Calculated properties

Crystal & Space group & System & Method & Remark & Result & experimental value \\
\hline
ordered In0.75Ga0.25Sb & Amm2 & - & r2SCAN+D3(BJ)-ATM & - & atomic volume 33.2 Å^3/atom & - \\
MgCd5STe5 & P3m1 & - & PET-OMat-S (machine-learned potential) & - & lowest optical phonon frequency at Γ (imaginary shown as negative) 18.83 cm-1; κl,avg (300 K) 2.561 W/(m·K); phonon thermal conductivity κph in the plane normal to c at room temperature 2.709 W/(m·K); c-axis κ_lat at room temperature 2.265 W/(m·K); directionally averaged lattice thermal conductivity at room temperature without isotope scattering 2.591 W/(m·K) & - \\
BeGeSb2 & I-42d & - & PET-OMAD-S (machine-learned potential) & - & stiffness matrix element C44 41.42 GPa; ν_VRH 0.249; longitudinal wave velocity of the polycrystalline aggregate 4.240 km s⁻¹; transverse sound velocity vt of the polycrystalline aggregate 2.452 km s⁻¹; Debye temperature (elastic) 277.4 K & - \\
NaFeO3 & R-3c & - & r2SCAN & not the ground state & bulk modulus K 168 GPa & - \\
Sn2BaO3 & C2/c & - & vdW-DF2 & - & bulk modulus K 39 GPa & - \\
delta-Ni2Al3 & - & [11-20] axis strained uniaxially by -3% & HSE06 & - & theoretical electronic band gap 0.00 eV & - \\
ordered Ga0.4Al0.6As & Cm & - & HSE06 & - & ΔEf -0.56 eV per atom & - \\
AlB2-type TiB2 & P6/mmm & +1.2% biaxial strain in the (10-10) plane & PBEsol & without LO-TO splitting & highest Γ-point phonon frequency 901 cm-1 & - \\
fluorite-type SrCl2 & Fm-3m & - & TPSS & - & atomic volume 28.9 Å^3/atom & volume 28.23 Å³/atom (diffraction) \\
InZrY & P6_3/mmc & in the unit cell of ScZrIn & MS1 & - & density of states within about 0.2 eV of the Fermi energy 1.266 states/eV per atom & - \\
Ga3NPSb & P3m1 & - & HSE06 & - & atomic volume 19.8 Å^3/atom & - \\
NiNaCl3 & R-3 & - & PBEsol & - & modulus of rigidity (Hill average) 16.73 GPa; Young's modulus (Voigt–Reuss–Hill average) 43.49 GPa; stiffness matrix element C11 65.11 GPa; stiffness matrix element C12 27.49 GPa; stiffness matrix element C13 23.48 GPa; stiffness matrix element C33 50.11 GPa & - \\
AlS (aluminum monosulfide) & P6_3/mmc & at a pressure of 1.5 GPa & rVV10 & - & atomic volume 21.3 Å^3/atom & - \\
MgIr3V2 & P4/mmm & - & HSE06 & doubtful: it includes the strain energy of another functional's geometry & ΔEf -0.56 eV per atom & - \\
FeCo2Pd & P4mm & - & PBEsol & without LO-TO splitting & highest Γ-point phonon frequency 285 cm-1 & - \\
Rh2CuAl & I4/mmm & on the lattice of Pt2CuAl & HISS & - & density of states within about 0.2 eV of the Fermi energy 0.423 states/eV per atom; mean Fermi speed 7.457 10⁵ m/s & - \\